r²SCAN+rVV10 run on monoclinic PtTeCl2 in No. 11, Se dopant on a Cl site (1-fold site), 1 in 16 finished: lattice parameter a = 7.741 Å, cell length b = 3.720 Å, cell parameter along the c axis = 7.588 Å, average distance from the dopant site to its nearest neighbor = 2.559 Å, ΔV/V (per-atom volumes) = 0.388 %
GGA-PBEsol run on rhombohedral Fe3Se4 in No. 148 finished: lattice parameter a = 9.014 Å, cell parameter along the c axis = 10.16 Å
r²SCAN+D3(BJ) run on triclinic TaWS3Se in No. 1, Cl dopant on a Se site (next to 2 Ta and 1 W), 1 in 4 finished: lattice parameter a = 3.265 Å, cell length b = 5.671 Å, cell parameter along the c axis = 12.80 Å, avg. dopant–NN distance (3 neighbors) = 2.500 Å, ΔV/V (per-atom volumes) = -1.021 %
r²SCAN+D3(BJ) run on NbSnS3Se in P3m1, N substituting for S (site 6 of 6), 1 in 18 finished: lattice parameter a = 3.564 Å, cell parameter along the c axis = 23.82 Å, avg. dopant–NN distance (3 neighbors) = 2.010 Å, ΔV/V (per-atom volumes) = -0.177 %
r²SCAN run on triclinic La4InCl5 in No. 2, S dopant on a Cl site (site 2 of 3), 1 in 20 finished: lattice parameter a = 4.225 Å, cell length b = 8.835 Å, cell parameter along the c axis = 9.489 Å, avg. dopant–NN distance (4 neighbors) = 2.882 Å, ΔV/V (per-atom volumes) = 1.820 %
r²SCAN run on monoclinic Nb2VCN2 in No. 6 finished: lattice parameter a = 5.843 Å, cell length b = 2.797 Å, cell parameter along the c axis = 7.716 Å
r²SCAN run on cubic Ti2NbIn in No. 225, Pb dopant on an In site, 1 in 8 finished: lattice parameter a = 6.601 Å, avg. dopant–NN distance (8 neighbors) = 2.882 Å, ΔV/V (per-atom volumes) = 0.280 %
r²SCAN run on L12 TaRh3 finished: lattice parameter a = 3.864 Å, calculated density = 14.10 g/cm^3, mean NN distance = 2.732 Å, shortest interatomic distance = 2.732 Å; vs experiment: a = 3.86 Å
r²SCAN run on cubic NiAg7 in No. 225 finished: lattice parameter a = 8.064 Å
r²SCAN+D3(BJ) run on In2Te5(I), Sn dopant on a Te site (site 1 of 5), 10% Sn finished: lattice parameter a = 4.335 Å, cell length b = 16.54 Å, cell parameter along the c axis = 13.33 Å, avg. dopant–NN distance (3 neighbors) = 3.068 Å, ΔV/V (per-atom volumes) = -3.685 %
r²SCAN run on tetragonal LaNiO2 in No. 123, Cr dopant on a Ni site, 1 in 8 finished: lattice parameter a = 3.957 Å, cell parameter along the c axis = 3.374 Å, avg. dopant–NN distance (4 neighbors) = 1.956 Å, ΔV/V (per-atom volumes) = 0.529 %
r²SCAN run on Cs2MgCdP2 in P-4m2 finished: lattice parameter a = 4.522 Å, cell parameter along the c axis = 8.682 Å
GGA-PBEsol run on A15 Mo3Ge in No. 223, Co dopant on a Ge site, 1 in 8 finished: lattice parameter a = 4.898 Å, avg. dopant–NN distance (12 neighbors) = 2.706 Å, ΔV/V (per-atom volumes) = -0.590 %
HSE run on alpha-RbN3 in No. 140 finished: lattice parameter a = 6.376 Å, cell parameter along the c axis = 7.607 Å; vs experiment: a = 6.36 Å (I, tetragonal, 298 K)
r²SCAN run on rhombohedral InGa2Al3Sb6 in No. 146 finished: lattice parameter a = 7.603 Å, cell parameter along the c axis = 21.69 Å, calculated density = 4.889 g/cm^3, mean NN distance = 2.676 Å, average distance d_avg from Sb to the 4 nearest atoms = 2.697 Å
HSE run on monoclinic ZrO2 in P21/c, Ge substituting for O (3-fold site), 1 in 16 finished: lattice parameter a = 5.224 Å, cell length b = 5.314 Å, cell parameter along the c axis = 5.328 Å, avg. dopant–NN distance (3 neighbors) = 2.354 Å, ΔV/V (per-atom volumes) = 3.582 %
r²SCAN run on cubic quadruple perovskite LaMn7O12, Co dopant on a Mn site (4-fold site), 1 in 14 finished: lattice parameter a = 7.439 Å, avg. dopant–NN distance (4 neighbors) = 1.998 Å, ΔV/V (per-atom volumes) = -0.733 %
r²SCAN run on chalcopyrite CuGaSe2 in I-42d, Pt substituting for Cu, 25% Pt finished: lattice parameter a = 5.623 Å, cell parameter along the c axis = 11.21 Å, avg. dopant–NN distance (4 neighbors) = 2.464 Å, ΔV/V (per-atom volumes) = 1.506 %
r²SCAN run on tetragonal PtS in No. 84, Cu dopant on a Pt site (site 2 of 3), 1 in 16 finished: lattice parameter a = 6.453 Å, cell parameter along the c axis = 6.611 Å, avg. dopant–NN distance (4 neighbors) = 2.354 Å, ΔV/V (per-atom volumes) = 0.013 %
r²SCAN run on TiAl3-type Pd3In, Cu dopant on a Pd site (site 1 of 2), 1 in 24 finished: lattice parameter a = 4.130 Å, cell parameter along the c axis = 7.458 Å, avg. dopant–NN distance (12 neighbors) = 2.795 Å, ΔV/V (per-atom volumes) = -0.546 %
GGA-PBEsol run on orthorhombic TiNbSi4 in No. 22 finished: lattice parameter a = 4.782 Å, cell length b = 8.254 Å, cell parameter along the c axis = 8.571 Å, calculated density = 4.970 g/cm^3, mean NN distance = 2.533 Å, shortest interatomic distance = 2.517 Å
r²SCAN run on cubic Rh2CuAl in No. 225 finished: lattice parameter a = 5.918 Å
r²SCAN run on wurtzite-stannite Cu2ZnGeS4 in No. 31, Cd dopant on a Cu site, 1 in 8 finished: lattice parameter a = 7.538 Å, cell length b = 6.545 Å, cell parameter along the c axis = 6.216 Å, avg. dopant–NN distance (4 neighbors) = 2.511 Å, ΔV/V (per-atom volumes) = 3.451 %
r²SCAN run on orthorhombic WMoRuIr in No. 47, Fe dopant on a Ru site, 1 in 8 finished: lattice parameter a = 3.863 Å, cell length b = 3.894 Å, cell parameter along the c axis = 3.904 Å, avg. dopant–NN distance (12 neighbors) = 2.744 Å, ΔV/V (per-atom volumes) = -0.322 %